Calculated properties

crystal & symmetry & case & theory & volume [Å³ per atom] & measured \\
\hline
Ag$_3$Cu$_3$Sn$_2$ & No. 38 & - & PBE & 17 & - \\
CuNbO$_3$ & No. 167 & ε_[1$\bar{1}$00] = -3.6%, uniaxial & PET-OMat-S (machine-learned potential) & 11 & unstrained CuNbO3 (C2/m): volume 13.54 Å³/atom (diffraction) \\
TbCrB4 & Pbam & - & PBE & 10 & - \\
Ta2NbC2Si & I4mm & - & MACE-MPA-0 (machine-learned potential) & 14 & - \\
FeCo9 & Amm2 & -3% uniaxial strain along [010] & PBE & 11 & - \\
ordered Sr$_{0.5}$Ca$_{0.5}$CuSb & No. 164 & ε_[0001] = +2%, uniaxial & PBE & 25 & - \\
ThAl2 & P6/mmm & - & PBEsol & 23 & volume 23.13 Å³/atom (diffraction) \\
W2TeO9 & Cmmm & -2.4% uniaxial strain along [100] & PBE & 15 & - \\
WMo3 & C2/m & - & PBEsol & 15 & - \\
Nd$_2$CoO$_4$ & No. 139 & - & PBE & 13 & - \\
K$_2$NiF$_5$ & No. 12 & - & PBE+U & 15 & - \\
AgBiSe$_2$ & No. 141 & - & revPBE+D3(BJ) & 24 & AgBiSe2 (R-3m): volume 24.77 Å³/atom (diffraction) \\